Computed values

HSE06+D3(BJ) run on ordered Li0.8Na0.2F [I4/mmm], +1.12% shear deformation between [001] and [100] finished: calculated energy band gap = 10.24 eV
HSE06@PBE run on GeBi2Sb2Te7 [P3m1], +0.75% shear deformation between [1-100] and [0001] (remark: doubtful: the step to a band edge, which was taken from another method's bands, may not hold here) finished: calculated energy band gap = 0.46 eV
DFT (PBE) run on Cu2RbKO3 [R-3m], at p = 3 GPa finished: calculated energy band gap = 0.00 eV
PBE0@PBE run on SnNa4O3 [Cc], -1.6% (100) biaxial strain finished: calculated energy band gap = 3.41 eV
LDA (VWN) run on CdZn3 [Pmm2] finished: calculated energy band gap = 0.00 eV
DFT (PBEsol) run on CuNaSe [P4/nmm], ε_[110] = +1.2%, uniaxial finished: calculated energy band gap = 0.00 eV
DFT (PBEsol) run on AsAl2BN4 [Cm], at p = 6 GPa finished: calculated energy band gap = 0.67 eV
r2SCAN meta-GGA run on WHfLi2O6 [P4/m] finished: calculated energy band gap = 2.48 eV
PBEsol+D3(BJ) run on InTlN2 [P3m1], -1% (10-10) biaxial strain finished: calculated energy band gap = 0.00 eV
DFT (PBE) run on BiLiO3 [R3c] finished: calculated energy band gap = 0.75 eV; vs experiment: BiLiO3 (Pccn): optical gap = 1.7 eV (diffuse reflectance)
DFT (PBE) run on ordered Hf0.4Ti0.6C [R-3m], +1% (0001) biaxial strain finished: calculated energy band gap = 0.00 eV
DFT-LDA run on WMoS4 [R3m], +2.4% biaxial strain in the (0001) plane, other dimensions held finished: calculated energy band gap = 0.42 eV; vs experiment: Mo0.5W0.5S2 (R3m): optical gap = 1.87 eV (nanostructure, 1 layer, 295 K, reflectance contrast)
TPSS run on BaCdPF [P4/nmm] finished: calculated energy band gap = 1.22 eV
r2SCAN meta-GGA run on NaNbO2 [P63/mmc] finished: calculated energy band gap = 1.67 eV
DFT (PBEsol) run on NiCo2FeB4 [Pm], ε_[010] = +1%, uniaxial finished: calculated energy band gap = 0.00 eV
r2SCAN meta-GGA run on YNaAsBr [R3m], at p = 6 GPa finished: calculated energy band gap = 2.09 eV
DFT (PBE) run on NbTaTl2O6 [P4/mmm] (remark: doubtful: the gap is so narrow that the bands may be crossed or inverted) finished: calculated energy band gap = 0.09 eV
PBEsol+D3 run on Al2BiLaO6 [P4/nbm] finished: calculated energy band gap = 2.88 eV
PW91 run on A15 Ti3Ir [Pm-3n], -2.4% uniaxial strain along [111] finished: calculated energy band gap = 0.00 eV; vs experiment: unstrained Ti3Ir (A15, Pm-3n): band gap = 0 eV (a metal, no gap)
PBE0@PBE run on InGaO3 [Cm], +0.75% uniaxial strain along [010] finished: calculated energy band gap = 3.76 eV; vs experiment: unstrained InGaO3 (β-Ga2O3 type, C2/m): band gap = 3.3 eV (approximate)
r2SCAN meta-GGA run on Sn8AuNi [C222], +2.4% (100) biaxial strain finished: calculated energy band gap = 0.00 eV
DFT (PBEsol) run on SiGe [Cm] finished: calculated energy band gap = 0.39 eV; vs experiment: Si0.5Ge0.5 (alloy, amorphous): optical gap = 1.45 eV (film, hydrogenated a-Si,Ge:H, about 50 at.% Ge, glow discharge, Tauc plot)
DFT (PBEsol) run on ZrAl2SrO6 [R32] finished: calculated energy band gap = 3.58 eV
RPBE run on Si [Ia-3] finished: calculated energy band gap = 0.00 eV; vs experiment: band gap = 0.03 eV (BC8, direct)